Mg$_{2}$O$_{8}$Ta$_{2}$Ti in C2/c by r2SCAN+U → volume 11.4 Å³ per atom
Ca2Rh3Bi in R-3m by r2SCAN meta-GGA → volume 19.8 Å³ per atom
LaNi$_{2}$PSb in P4/nmm by r2SCAN meta-GGA → volume 17.9 Å³ per atom
F$_{6}$K$_{3}$Pu in P2$_{1}$/c by r2SCAN meta-GGA → volume 19.4 Å³ per atom
Br$_{2}$CdI$_{6}$Sn$_{3}$ in C2/m by r2SCAN+rVV10 → volume 38.3 Å³ per atom
calcium nitride fluoride in I4$_{1}$/amd by r2SCAN meta-GGA → volume 15.3 Å³ per atom
Cl$_{6}$OYb$_{4}$ in P6$_{3}$mc by r2SCAN meta-GGA → volume 22.0 Å³ per atom [experiment: volume 22.70 Å³/atom (diffraction)]
HfGa2Al8 in Immm by r2SCAN meta-GGA → volume 17.4 Å³ per atom
CsK$_{2}$Te$_{6}$ in C2/m by r2SCAN+rVV10 → volume 39.9 Å³ per atom
Au$_{4}$CaMg$_{2}$Y in P4/mmm by r2SCAN meta-GGA → volume 20.6 Å³ per atom
Mn6SiB2 in Immm by r2SCAN meta-GGA → volume 10.5 Å³ per atom
Ag$_{4}$BaS$_{3}$ in Cmcm by r2SCAN meta-GGA → volume 22.2 Å³ per atom